compound	space group	system	theory	volume per atom [Å³/atom]	experiment
C20H20F6O4PS12	P-1	+1.5% uniaxial strain along [010]	r2SCAN+D4	12	unstrained C20H20F6O4PS12 (P-1): volume = 12.20 Å³/atom (293 K, diffraction)
orthorhombic CrFeH	Pmma	-	optB88-vdW	8	-
monoclinic Sr4PbSeI2	P2/m	-	PBEsol	37	-
TiSiC2	P-4m2	-	HISS	12	-
Pt3AuCd4	P4/mmm	-	BEEF-vdW	19	-
trigonal In2Al4P3Sb3	P3m1	-	r2SCAN	27	-
orthorhombic MgPb2	Pnma	-	r2SCAN	28	-
monoclinic C10H8As3O6Ta	C2	-	HSE06+D3	14	-
hexagonal TiZnAl	P6_3/mmc	uniaxial [1-100] strain of -2%	PBEsol	15	-
Cu3Mo13	Amm2	-	EAM (force field)	15	-
tetragonal BaMnNiP2	I-4m2	-	vdW-DF2	20	-
trigonal MgCdS2	P3m1	-	rSCAN	24	-
monoclinic SnPb7Se4Te4	Pm	-	GFN1-xTB (tight binding)	27	-
W2Ir3Co3	P-6m2	-	SevenNet-l3i5 (machine-learned potential)	14	-
Pb2Zn2SeTe3	P-4m2	-	MACE-MPA-0 (machine-learned potential)	36	-
trigonal Hg2BeSeTe2	P3m1	-	PET-MAD-S 1.6 (machine-learned potential)	29	-
tetragonal aluminum(II) oxide	P4_12_12	-	MACE-MPA-0+D3(BJ) (machine-learned potential)	15	-
tetragonal V8Ta	I4/mmm	(001) plane strained biaxially by +1.5%	PBEsol	14	-
VAu4	I4/m	spins parallel	LDA	16	-
ZrAu4	I4/m	+1% biaxial strain in the (001) plane	HSEsol+SOC	17	-
rhombohedral HoTlSe2	R-3m	-	PBEsol	28	-
orthorhombic La4CoBi2	Cmmm	-	PBEsol	29	-
Li2AuSb	F-43m	+1.5% uniaxial strain along [110]	LAK	19	unstrained Li2AuSb (F-43m): volume = 16.71 Å³/atom (diffraction)
rhombohedral Zr3O	R-3c	uniaxial [11-20] strain of +1.5%	HSE06	18	unstrained Zr3O (R-3c): volume = 17.83 Å³/atom (diffraction)
cubic CrIr3	Pm-3m	-	TPSS	14	-
tetragonal Zr6C2O	P4_2/mnm	-	r2SCAN	17	-
Pd7Ge	Fm-3m	+2.4% biaxial strain in the (001) plane	optPBE-vdW	16	-
tetragonal BaAuAgGe2	I-4m2	-	TM	22	-
monoclinic Ag2CdSiS3Te	Cm	(001) plane strained biaxially by +2.4%	LAK	26	-
orthorhombic NiCu8In5	Amm2	-	MACE-MPA-0 (machine-learned potential)	16	-
tetragonal SrCaMo2O8	I-4	-	SevenNet-l3i5 (machine-learned potential)	14	-
TiBi2Sb	Cmc21	-	r2SCAN	25	-